Calculated properties

Within vdW-DF-cx, hexagonal MoN (P63/mmc) (remark: doubtful: it includes the strain energy of another functional's geometry) is found to have an energy relative to the P63mc phase of 10.10 meV atom⁻¹.
Within DFT-PBEsol, Si (Pm-3m) (-1% biaxial strain in the (111) plane) is found to have a theoretical energy band gap of 0.00 eV. Measurements on unstrained Si (diamond cubic, Fd-3m) find a band gap of 1.1 eV.
LiNbO3-type InFeO3 (R3c) (+1% biaxial strain in the (11-20) plane) was studied in DFT-PBEsol (remark: not the ground state), where its DOS near E_F (about ±0.2 eV) equals 0.746 states/eV per atom, its spin polarisation near the Fermi level equals -65.70 % and its maximum local spin moment equals 2.775 Bohr magnetons.
cubic ZrRh (Pm-3m) was studied in PET-OMat-S (machine-learned potential) (remark: without LO-TO splitting), where its highest Γ-point phonon frequency equals 158 cm⁻¹.
Within PBE+D3, monoclinic Hg2ZnS3 (C2) is found to have a hole eff. mass (directional harmonic avg.) of 0.815 mₑ.
cubic YPtBi (F-43m) (-3% (111) biaxial strain) was studied in DFT-PBEsol, where its lowest optical phonon frequency at Γ (imaginary shown as negative) equals 114.5 cm⁻¹.
wurtzite BN (under uniaxial strain of +3% in the [0001] direction, other dimensions fixed) was studied in DFT (LDA), where its hole eff. mass (directional harmonic avg.) equals 0.737 mₑ, its strain energy equals 16.36 meV atom⁻¹ and its uniaxial stress (tension positive) equals 29.26 GPa.
hexagonal LuCuSn (P63mc) (+0.8% (10-10) biaxial strain) was studied in DFT-PBEsol, where its DOS near E_F (about ±0.2 eV) equals 0.155 states/eV per atom, its strain energy equals 1.133 meV atom⁻¹ and its half-trace of the in-plane stress tensor (compression negative) equals 1.315 GPa.
bcc Ta was studied in revPBE, where its DOS near E_F (about ±0.2 eV) equals 1.335 states/eV per atom, its Fermi velocity averaged over the Fermi surface equals 5.929 10⁵ m/s, its orientationally averaged unscreened plasma frequency equals 8.739 eV and its product of resistivity and electron mean free path, averaged over directions equals 4.298 10⁻¹⁶ Ω m². When it is measured, the plasma energy is 6.2 eV.
aragonite-type SrCO3 was studied in DFT-PBEsol, where its density equals 3.838 g/cm3, its average distance from each atom to its closest neighbor equals 1.546 Å, its lattice parameter a equals 5.951 Å, its unit-cell edge length b equals 5.103 Å, its c-axis length equals 8.414 Å and its mean Sr-site bond distance (CN = 12) equals 2.738 Å. Measurements on it find a density of 3.72 g/cm³ (strontianite, 298 K) and a = 5.11 Å (oP20, on the paper's own axes).
TiO2 (P6422) was studied in DFT-PBE, where its theoretical energy band gap equals 3.28 eV. As measured, TiO2 (anatase, I41/amd) has a band gap of 3.2 eV (bulk value).
tetragonal ThSbS (P4/nmm) was studied in DFT-r2SCAN (remark: without LO-TO splitting), where its highest Γ-point phonon frequency equals 249 cm⁻¹.
Within SevenNet-l3i5 (machine-learned potential), In2GaAlAs4 (Pm) (-1.5% biaxial strain in the (100) plane) is found to have a mean atomic volume of 26.1 A^3/atom.
Cu12Sn2SiGe (Fmm2) (-3% biaxial strain in the (010) plane, other dimensions held) was studied in DFT-PBE, where its DOS near E_F (about ±0.4 eV) equals 0.246 states/eV per atom and its half-trace of the in-plane stress tensor (compression negative) equals -9.634 GPa.
rhombohedral ordered Sn0.2Ge0.7Si0.1 (R3m) was studied in DFT-PBE, where its lowest optical phonon frequency at Γ (imaginary shown as negative) equals 35.66 cm⁻¹.
Within PET-MAD-S 1.6 (machine-learned potential), cubic diamond (C) (+3.6% (001) biaxial strain) is found to have a mean atomic volume of 6.0 A^3/atom. Experimentally, unstrained C (Fd-3m) has a volume of 5.67 Å³/atom (303 K, diffraction).
Within DFT-r2SCAN, monoclinic Mo3Al8 (C2/m) (-1% [010] uniaxial strain) is found to have a DOS near E_F (about ±0.4 eV) of 0.168 states/eV per atom, a strain energy of 1.005 meV atom⁻¹ and a uniaxial stress (tension positive) of -2.128 GPa.
cubic Tl2TeCl6 (Fm-3m) (at 1 GPa) was studied in DFT-PBEsol, where its mean atomic volume equals 26.2 A^3/atom. Measurements on Tl2TeCl6 (Fm-3m) at ambient pressure find a volume of 28.68 Å³/atom (diffraction).
Within PET-OMat-S (machine-learned potential), monoclinic ZrTi2N3 (C2/m) (C2/m atomic arrangement) is found to have a formation energy per atom of -1.75 eV/atom.
A nanosheet of ordered SnS0.5Se0.5 (+0.8% in-plane uniaxial strain perpendicular to the shortest lattice vector) was studied in DFT-PBE, where its lattice parameter a equals 4.124 Å, its unit-cell edge length b equals 4.505 Å, its average distance from each atom to its closest neighbor equals 2.677 Å, its distance between the outermost atomic planes equals 8.474 Å, its shortest S–neighbor distance in the first coordination shell equals 2.614 Å and its longest S–neighbour distance in the first coordination sphere equals 2.708 Å.
Within DFT-PBE, tetragonal La2MnCoGa2 (P4/nmm) is found to have a maximum local spin moment of 3.310 Bohr magnetons.
hexagonal BaPd5 (P6/mmm) was studied in MACE-MPA-0 (machine-learned potential), where its bulk modulus B equals 85 GPa.
triclinic MnReS4 (P-1) (-2.25% [001] uniaxial strain) was studied in MACE-MPA-0+D3(BJ) (machine-learned potential), where its strain energy equals 4.497 meV atom⁻¹ and its uniaxial stress (tension positive) equals -3.602 GPa.
Within DFT-PBE, orthorhombic FeNiB2 (Amm2) (under uniaxial strain of +2.4% in the [010] direction, other dimensions fixed) is found to have a DOS near E_F (about ±0.2 eV) of 0.367 states/eV per atom, a Fermi velocity averaged over the Fermi surface of 3.577 10⁵ m/s, a spin polarisation near the Fermi level of 16.27 % and a maximum local spin moment of 1.192 Bohr magnetons.
2H-CuAlO2 (+2.4% (0001) biaxial strain) was studied in DFT-PBEsol, where its strain along the (0001) plane normal equals -0.788 %.
monoclinic PtNi2 (P2/m) (+1% (001) biaxial strain) was studied in PET-OMat-S (machine-learned potential), where its mean atomic volume equals 12.7 A^3/atom.
Within DFT-PBE, orthorhombic HfZrTi2O8 (Pmmm) (-2% (001) biaxial strain) is found to have a longest O–neighbour distance in the first coordination sphere of 2.084 Å and a strain along the (001) plane normal of 0.767 %.
Within DFT-PBE, tetragonal KLaNb2O6 (P4/mmm) (+1% (100) biaxial strain) is found to have a c-axis length of 8.122 Å, a density of 5.652 g/cm3, an average distance from each atom to its closest neighbor of 2.192 Å, a shortest O–neighbor distance in the first coordination shell of 2.021 Å, a longest O–neighbour distance in the first coordination sphere of 2.063 Å and a strain along the (100) plane normal of -0.603 %.
Within DFT (LDA), cubic Sr2TiMnO6 (Fm-3m) (+2.4% equibiaxial strain in (001), other strain components zero) is found to have a maximum local spin moment of 2.532 Bohr magnetons and a half-trace of the in-plane stress tensor (compression negative) of 10.45 GPa.
rhombohedral ZrSn3S8 (R-3m) was studied in DFT-PBE, where its theoretical energy band gap equals 0.65 eV.
Within HSE06@PBE, tetragonal MgSnO2 (P4mm) is found to have a theoretical minimum direct band gap of 2.779 eV.
Within DFT-PBE, trigonal PdPtSbBi (P3m1) (applied [11-20]–[0001] shear of +5.4%) is found to have a DOS near E_F (about ±0.2 eV) of 0.552 states/eV per atom, a Fermi velocity averaged over the Fermi surface of 6.940 10⁵ m/s, a strain energy of 5.962 meV atom⁻¹ and a shearing stress of 1.543 GPa.